DFT results

Crystal, Space group, Case, expt., Theory, Remark, Result
GePb₂C₂Sn, P3m1, -, -, PW91, -, density of electronic states g(E) within roughly 0.2 eV on either side of the Fermi level 0.407 states/eV per atom
FeSe, P6₃/mmc, -, -, rev-vdW-DF2, -, density of electronic states g(E) within roughly 0.2 eV on either side of the Fermi level 1.106 states/eV per atom; average electron speed at the Fermi level 2.608 10⁵ m/s; spin polarization ratio near the Fermi energy -38.79 %; highest spin moment of any atom 1.880 μ_B
WMoO₅, Amm2, (001) in-plane biaxial strain of +2.4%, -, r²SCAN, -, density of electronic states g(E) within roughly 0.2 eV on either side of the Fermi level 0.380 states/eV per atom; E(ε) − E(0) 23.84 meV atom⁻¹; mean in-plane stress σ_∥ (positive = tensile) 11.68 GPa
ordered Zr₀.₅Ti₀.₅Ge, Amm2, +1.5% [100] uniaxial strain, -, SCAN, -, density of electronic states g(E) within roughly 0.2 eV on either side of the Fermi level 0.423 states/eV per atom
Ni2GeSi, Pmn21, -1% biaxial strain in the (001) plane, -, GGA-PBEsol, -, density of electronic states g(E) within roughly 0.2 eV on either side of the Fermi level 0.299 states/eV per atom; mean in-plane stress σ_∥ (positive = tensile) -2.718 GPa
TaMoCo₆, P4/mmm, -, -, GGA-PBEsol, -, density of electronic states g(E) within roughly 0.2 eV on either side of the Fermi level 0.937 states/eV per atom
Zr4CN3, Cmmm, +1% uniaxial strain along [001], -, GGA-PBEsol, -, density of electronic states g(E) within roughly 0.2 eV on either side of the Fermi level 0.292 states/eV per atom
Ru₄Mo₃, R3̄m, cell parameters taken from Ru₄Co₃, -, GGA-PBEsol, -, density of electronic states g(E) within roughly 0.2 eV on either side of the Fermi level 1.007 states/eV per atom
ZrSnSe4, -, "sheet, +1% uniaxial strain along a shortest lattice vector", -, GGA-PBE, -, density of electronic states g(E) within roughly 0.2 eV on either side of the Fermi level 0.200 states/eV per atom
Hf₂TiMoN₄, P4mm, -, -, r²SCAN, -, density of electronic states g(E) within roughly 0.2 eV on either side of the Fermi level 0.475 states/eV per atom
Na₄CaCS, P6̄m2, [112̄0]–[0001] shear strain: +1.5%, -, GGA-PBE, doubtful, density of electronic states g(E) within roughly 0.2 eV on either side of the Fermi level 0.122 states/eV per atom
shandite-type Ni₃Tl₂S₂, -, (101̄0) in-plane biaxial strain of -3%, -, GGA-PBEsol, -, density of electronic states g(E) within roughly 0.2 eV on either side of the Fermi level 0.539 states/eV per atom; E(ε) − E(0) 11.47 meV atom⁻¹; mean in-plane stress σ_∥ (positive = tensile) -3.912 GPa
CaMn2Ge2, I4/mmm, -, "ordered moment = 2.67 μB (for Mn, 2 K, neutron powder diffraction)", LDA, -, density of electronic states g(E) within roughly 0.2 eV on either side of the Fermi level 0.632 states/eV per atom; spin polarization ratio near the Fermi energy -18.62 %; highest spin moment of any atom 1.871 μ_B
WMoP2Br2, P-6m2, -, -, r²SCAN, -, density of electronic states g(E) within roughly 0.2 eV on either side of the Fermi level 1.025 states/eV per atom
Ca2FeNiO6, P4/mmm, -, -, GGA-PBE, -, density of electronic states g(E) within roughly 0.2 eV on either side of the Fermi level 0.437 states/eV per atom; spin polarization ratio near the Fermi energy -30.87 %; highest spin moment of any atom 2.579 μ_B
SnMoS₄, P6̄m2, cell parameters taken from TiMoS₄, -, LDA, -, density of electronic states g(E) within roughly 0.2 eV on either side of the Fermi level 0.201 states/eV per atom
Fe₂SbTe, P6̄m2, +0.8% [0001] uniaxial strain, -, r²SCAN, -, density of electronic states g(E) within roughly 0.2 eV on either side of the Fermi level 0.915 states/eV per atom; average electron speed at the Fermi level 2.705 10⁵ m/s; spin polarization ratio near the Fermi energy -38.01 %; highest spin moment of any atom 1.960 μ_B
SnTiSe4, -, sheet, -, GGA-PBEsol, -, density of electronic states g(E) within roughly 0.2 eV on either side of the Fermi level 0.207 states/eV per atom
Fe4CoPtNi4, Pm, "+4.5% biaxial strain in the (001) plane, other dimensions held", -, GGA-PBE, -, density of electronic states g(E) within roughly 0.2 eV on either side of the Fermi level 0.956 states/eV per atom; spin polarization ratio near the Fermi energy -62.27 %; highest spin moment of any atom 2.921 μ_B; mean in-plane stress σ_∥ (positive = tensile) 15.78 GPa
Sr₂TiNbO₆, P4/mmm, -, -, revTPSS, -, density of electronic states g(E) within roughly 0.2 eV on either side of the Fermi level 0.194 states/eV per atom
NiGeAs, F4̄3m, -, -, r²SCAN, -, density of electronic states g(E) within roughly 0.2 eV on either side of the Fermi level 0.537 states/eV per atom; average electron speed at the Fermi level 6.598 10⁵ m/s
NbN, P6₃mc, -, "NbN (hexagonal epsilon-NbN, P63/mmc): shear modulus = 200.5 GPa (ceramic, 300 K, ultrasonic interferometry), Poisson's ratio = 0.272 (ceramic, 300 K, ultrasonic interferometry); NbN (ε, hexagonal, P63/mmc): Young's modulus = 480 GPa", LDA, -, density of electronic states g(E) within roughly 0.2 eV on either side of the Fermi level 0.298 states/eV per atom; average electron speed at the Fermi level 3.353 10⁵ m/s; modulus of rigidity (Hill average) 47.05 GPa; VRH Young's modulus 132.9 GPa; total energy with respect to the WC structure type 488.4 meV atom⁻¹; Hill-averaged Poisson ratio 0.413
FePd, R-3m, -, "FePd (CuAu (L1_0) type, ordered, P4/mmm): ordered moment = 2.9 μB (for Fe, extrapolated to 0 K, neutron diffraction and magnetization)", AM05, -, density of electronic states g(E) within roughly 0.2 eV on either side of the Fermi level 0.936 states/eV per atom; average electron speed at the Fermi level 3.608 10⁵ m/s; spin polarization ratio near the Fermi energy -69.41 %; highest spin moment of any atom 2.897 μ_B
Hf2Ni2Sn, P4/mbm, -, -, GGA-PBE, -, density of electronic states g(E) within roughly 0.2 eV on either side of the Fermi level 0.438 states/eV per atom
HfWTi2Si4, Pm, +1.6% uniaxial strain along [100], -, AM05, -, density of electronic states g(E) within roughly 0.2 eV on either side of the Fermi level 0.538 states/eV per atom
YB₆, Pm3̄m, -, -, PW91, -, density of electronic states g(E) within roughly 0.2 eV on either side of the Fermi level 0.121 states/eV per atom
W₂N, I4₁/amd, -, -, GGA-PBEsol, -, density of electronic states g(E) within roughly 0.2 eV on either side of the Fermi level 0.593 states/eV per atom
GeSi3C3Sn, P3m1, -0.5% uniaxial strain along [1-100], -, GGA-PBEsol, -, density of electronic states g(E) within roughly 0.2 eV on either side of the Fermi level 0.178 states/eV per atom
TiNiGeSi, Pmn21, -, -, MS2, -, density of electronic states g(E) within roughly 0.2 eV on either side of the Fermi level 0.290 states/eV per atom
TiNbMo2N4, Cm, -, -, r²SCAN, -, density of electronic states g(E) within roughly 0.2 eV on either side of the Fermi level 0.421 states/eV per atom
ZrNbSiN, R3m, -, -, LDA, -, density of electronic states g(E) within roughly 0.2 eV on either side of the Fermi level 0.380 states/eV per atom; average electron speed at the Fermi level 4.233 10⁵ m/s
TiWNi2Si4, P2/m, -, -, r²SCAN, -, density of electronic states g(E) within roughly 0.2 eV on either side of the Fermi level 0.427 states/eV per atom